Simulation summary

| Crystal | Space group | Theory | Result | lab value |
|---|---|---|---|---|
| hexagonal KCuSe | P63/mmc | r2SCAN | theoretical density 4.18 g/cm^3; decomposition energy (negative if stable) 13 meV per atom; cohesive energy per atom 3.23 eV atom⁻¹ | - |
| RbAg4Cl5 | I-4 | HSE06 | magnetic moment 0.00 μ_B/atom | - |
| calcite-type VBO3 | R-3c | PBE | volume 9.1 Å^3/atom | volume 8.64 Å³/atom (diffraction) |
| CaB2S4 | I-4 | r2SCAN | r2SCAN electronic dielectric constant 5.30 | - |
| CsCu3TiS4 | C222 | HSE06 | calculated band gap 2.39 eV | - |
| orthorhombic CaIrIn4 | Pmma | r2SCAN | theoretical density 8.26 g/cm^3; decomposition energy (negative if stable) -19 meV per atom; cohesive energy per atom 3.60 eV atom⁻¹; density of states at the Fermi level 0.21 per eV per atom | - |
| Cs3Co2Fe3O10 | I-42d | r2SCAN+U | ΔHf -1.50 eV atom⁻¹ | - |
| orthorhombic Na2H2S3O10F2 | P21212 | r2SCAN+rVV10 | ΔHf -1.66 eV atom⁻¹ | - |
| cubic LuThFe4 | F-43m | r2SCAN | volume 16.4 Å^3/atom | - |
| rutile NbO2 | - | a Pourbaix diagram (r2SCAN, with tabulated energies of ions and oxides) | maximum Pourbaix decomposition energy at pH 2 from 0.9 to 1.5 V 0.63 eV atom⁻¹ | - |
| Ca3Y5Ni4Si8 | Pm | r2SCAN | ΔHf -0.77 eV atom⁻¹ | - |
| Gd5Mn2O12 | C2/m | PBE | maximum local magnetic moment 6.80 Bohr magnetons; magnetisation μ0M 1.20 T; unsigned degree of spin polarisation at EF 100 %; min(E_non-FM) − EFM -2 meV per magnetic atom | - |